DFT results

compound	space group	method	result	lab value
Li1 N1 Sn1	R3m	vdW-DF-cx	enthalpy of formation -0.3 eV/atom	-
Al1 Li1 Po2	I-42d	HSEsol	calculated band gap Eg 2.0 eV	-
Ca1 Rb1 Sb1	P63/mmc	HSE	calculated band gap Eg 0.9 eV	-
Cs1 Fe1 S2	I-42d	r²SCAN	maximum local moment m_max 3.35 μB; magnetisation μ0M 0.00 T; E(lowest non-FM order) − E(FM) -551 meV per magnetic atom	-
MnF2	P-31m	r2SCAN+U	maximum local moment m_max 4.30 μB; magnetisation μ0M 0.50 T; E(lowest non-FM order) − E(FM) -20.5 meV per magnetic atom	MnF2 (P42/mnm): ordered moment 5.12 μB (for Mn, neutron powder diffraction)
Na2 S2 Zn1	Ibam	GGA-PBE	volume per atom 22 A^3/atom	-
LaMnSiF	P4/nmm	r²SCAN	enthalpy of formation -1.9 eV/atom	-
Rb4Mg2FeCl11	Amm2	r2SCAN+U+rVV10	calculated band gap Eg 1.1 eV	-
Al4 Fe1 In1 Sc1	P4/mmm	r²SCAN	rigidity modulus 67 GPa; elastic modulus 161 GPa	-
Au1 O1 Tl1	I-4m2	HSE	calculated band gap Eg 1.4 eV	-
Pd2 Zn1 Zr1	Pmma	r²SCAN	crystallographic density Dx 9.54 g/cm^3; energy above the convex hull of competing phases -18 meV/atom; cohesive energy per atom 4.53 eV/atom; density of states at the Fermi energy 0.26 per eV per atom	-
Bi1 Co1 S3	Pnma	r2SCAN+rVV10	net spin moment 0.0 μB per atom	-
Ag1 Bi1 Cs2	Cmcm	GGA-PBE	enthalpy of formation -0.3 eV/atom	-
Cu1 Si2 Zr1	P4/nmm	r²SCAN	rigidity modulus 93 GPa; elastic modulus 227 GPa	-
Mn1 Pb4 Te5	P-3m1	r²SCAN	enthalpy of formation -0.5 eV/atom	-
SrAgAs	P63/mmc	DD-RSH-CAM with spin-orbit coupling	calculated Eg^dir − Eg (DD-RSH-CAM) 0.00 eV	-